Calculated properties

Compound  Symmetry  Theory  Remark  Result  experiment
Y2Co3Zn14  R-3m  r2SCAN  -  V/N 14.9 Å3/atom  -
Ti₂OF₅  I4/mmm  r2SCAN  -  total magnetic moment per atom 0.12 μB per atom  -
EuRhSb  Pnma  r2SCAN  -  crystallographic density Dx 9.23 g/cc; formation energy with respect to competing phases -27 meV/atom; cohesive energy per atom 4.32 eV/atom; D(EF) 0.85 per eV per atom  -
Fe2AlB2  Cmmm  r2SCAN  -  crystallographic density Dx 5.88 g/cc; formation energy with respect to competing phases -64 meV/atom; cohesive energy per atom 5.37 eV/atom; D(EF) 0.13 per eV per atom  -
Ba₃Ti₃O₆(BO₃)₂  P31m  HSE06  -  calculated E_gap 4.15 eV  -
Pr₂NiMnO₆  P2₁/c  r2SCAN  4f moments left out  total magnetic moment per atom 0.50 μB per atom  saturation moment per atom = 0.495 μB (monoclinic double perovskite, ceramic, 10 K, SQUID magnetometry)
Cd₂GeS₄  Fd-3m  HSE06  -  calculated E_gap 0.71 eV  -
B2 ScIr  Pm-3m  r2SCAN  -  crystallographic density Dx 11.89 g/cc; cohesive energy per atom 6.70 eV/atom; D(EF) 0.19 per eV per atom  -